DFT results

* Ag3In(0 0 1) surface (space group Pmmn), 10.2 Å film: r²SCAN average DOS within approximately ±0.2 eV of the Fermi level 0.279 states/eV per atom
* LaVO4 (space group I41/a), (001) surface, 11.9 Å film: r²SCAN E_surf 0.73 J/m²
* ScInS2(11-20) surface (space group P63/mmc), 9.2 Å film: r²SCAN calculated band gap 1.30 eV
* K2PuCl6 (space group C2/m): PBEsol lattice parameter a 12.55 Å, lattice constant b 7.141 Å, c lattice constant 7.348 Å, density 3.322 g/cc, mean nearest-neighbour (NN) spacing 2.688 Å, lattice parameter β (conventional cell) 125.7 degrees [experimental value: b = 7.611 Å (powder X-ray diffraction, on the paper's own axes)]
* Hf2MoZn2(1 0 0) surface (space group Cmmm), 7.3 Å film: r²SCAN mean nearest-neighbour (NN) spacing 2.609 Å, slab thickness between the outermost nuclei 5.829 Å, shortest nearest-neighbor distance 2.433 Å
* Mg4Ir2GeSi(11-20) surface (space group P-6m2), 8.4 Å film: HSE06 (remark: doubtful: it includes the strain energy of another functional's geometry) E_surf 1.37 J/m²
* Mg2PdGa8 (space group Cmmm): BEEF-vdW average DOS within approximately ±0.4 eV of the Fermi level 0.362 states/eV per atom
* Ti3ZnN (space group Pm-3m), neutral Ti antisite on the Zn site, 35-atom cell, from the pure elements: r²SCAN E_form 0.89 eV
* AgHgSI (space group Pmma), Te substituting for I (6-fold site), 1 in 8: HSE06 calculated maximum bandgap in the neighbourhood of the Fermi energy 1.242 eV, calculated energy separation between the highest filled and lowest empty states 0.506 eV, net magnetic moment of the simulation cell (spin only) 1 μB, largest local magnetic moment (spin contribution) 0.432 μB
* ZrTi3Te8 (space group R-3m), ultrathin sheet, 1 layer: r2SCAN+D3(BJ) cleavage energy Ecl 0.36 J/m²
* UPdIn (space group P31m), neutral U-site vacancy, 27-atom cell, from the pure elements: PBEsol E_form 0.95 eV
* TaNb2Mo3Co15Pt3 (space group P1): PBEsol density 12.20 g/cc, mean nearest-neighbour (NN) spacing 2.482 Å, lattice parameter a 6.609 Å, lattice constant b 6.612 Å, c lattice constant 6.682 Å, mean Ta–neighbor distance (12 nearest neighbors) 2.600 Å
* Hg3Zn4Te7 (space group Cm), Ag dopant on a Zn site (site 1 of 4), 1 in 12: LDA calculated energy separation between the highest filled and lowest empty states 0.000 eV
* GaAl4BP6 (space group P1), neutral P-site vacancy (site 4 of 6), 24-atom cell: r²SCAN average outward movement of the atoms coordinating the defect site -0.216 Å, maximum change in position of a host atom 0.308 Å
* CaB12Sn (space group Fm-3m), Al dopant on a B site, 1 in 48: PBEsol energy of substitution 3.08 eV
* VMo4Si3, (101) slab, about 11 Å thick (on the ordered crystal's own axes), with Nb for the outermost Mo: vdW-DF-cx average DOS within approximately ±0.2 eV of the Fermi level 0.816 states/eV per atom